Calculated properties

- Hg2Cd3S4Se in R3m, (0001) in-plane biaxial strain of +1%: HISS V/N 26.2 Å^3/atom
- Mg2Ga3AlO8 in R3m: DFT (PBEsol) CBM effective mass 0.29 mₑ
- LaYSe4 in C2/m: DFT (PBEsol) V/N 27.5 Å^3/atom
- LaPdInGa2 in I-4m2, on the lattice of LaPdHgGa2: r2SCAN+SOC computed band gap 0.00 eV
- hexagonal cadmium sulphide: DFT (PBEsol) V/N 24.7 Å^3/atom; vs observed: volume 25.12 Å³/atom (diffraction)
- Cd2HgZn3S6 in P3m1, (10-10) in-plane biaxial strain of -1%: DFT (r2SCAN) strain energy per atom 1.479 meV atom⁻¹, mean in-plane stress σ∥ (positive = tensile) -1.059 GPa
- TiCu2Al in Fm-3m, (110) in-plane biaxial strain of -1%: PET-OMAD-S (machine-learned potential) lowest optical-branch frequency at the BZ center (negative for an imaginary mode) 131.1 1/cm
- K2LuGaO4 in P2/m: DFT (r2SCAN) (remark: without LO-TO splitting) maximum zone-center phonon frequency (no LO-TO splitting) 564 1/cm
- GaAlNP in P3m1, +1.5% axial strain in the [0001] direction: DFT (r2SCAN) V/N 15.6 Å^3/atom
- Ta4AlW5 in P4/mmm, (001) in-plane biaxial strain of +0.5%: SevenNet-0 (machine-learned potential) (remark: without LO-TO splitting) maximum zone-center phonon frequency (no LO-TO splitting) 315 1/cm
- Mn2FePt9 in P-3m1: DFT-LDA electronic density of states near the Fermi level (within about 0.4 eV) 0.914 states/eV per atom, spin polarization P close to the Fermi level 0.89 %, largest atomic spin magnetic moment 3.548 μ_B
- Cs2Rb2AuIBr2 in Cmmm: optB88-vdW (remark: doubtful: it includes the strain energy of another functional's geometry) ΔHf -1.58 eV/atom